* VCrP [P4/nmm, No. 129], without spin polarization: DFT-PBE density 6.05 g/cc, cohesive energy (E$_{coh}$) 4.82 eV/atom, D(E$_F$) 1.37 per eV per atom
* cotunnite PbCl2 [Pnma]: DFT-HSE06 atomic volume 27.7 Å^3/atom; vs experimental value: volume 25.91 Å³/atom (diffraction)
* LiBi$_2$AuSe$_4$ [C2/c, No. 15]: DFT-r2SCAN heat of formation -0.53 eV/atom
* ZrBrCl [P21/m]: r2SCAN+rVV10 atomic volume 23.9 Å^3/atom
* CaCeO$_3$ [Pnma, No. 62]: DFT-r2SCAN density 5.13 g/cc, E$_{hull}$ (compound itself excluded from the hull) 88 meV per atom, cohesive energy (E$_{coh}$) 6.35 eV/atom
* BaLa2S4 [I-42d]: DFT-r2SCAN atomic volume 25.7 Å^3/atom
* CrWI$_6$ [R3, No. 146]: r2SCAN+rVV10 E$_{exf}$ per unit area 14.1 meV/Å^2
* LuHfSbO$_6$ [P-31c, No. 163]: r2SCANh heat of formation -2.88 eV/atom
* NiBeSi [F-43m, No. 216]: DFT-r2SCAN heat of formation -0.24 eV/atom
* Ti$_2$TaC$_2$ [Cm, No. 8]: DFT-r2SCAN density 8.07 g/cc, E$_{hull}$ (compound itself excluded from the hull) 10 meV per atom, cohesive energy (E$_{coh}$) 7.38 eV/atom, D(E$_F$) 0.29 per eV per atom
* Tl$_2$SrCl$_4$ [P4/mmm, No. 123]: DFT-r2SCAN heat of formation -1.85 eV/atom
* NdPbSb$_3$ [Aem2, No. 39]: r2SCAN+rVV10 density 7.87 g/cc, E$_{hull}$ (compound itself excluded from the hull) 34 meV per atom, D(E$_F$) 0.33 per eV per atom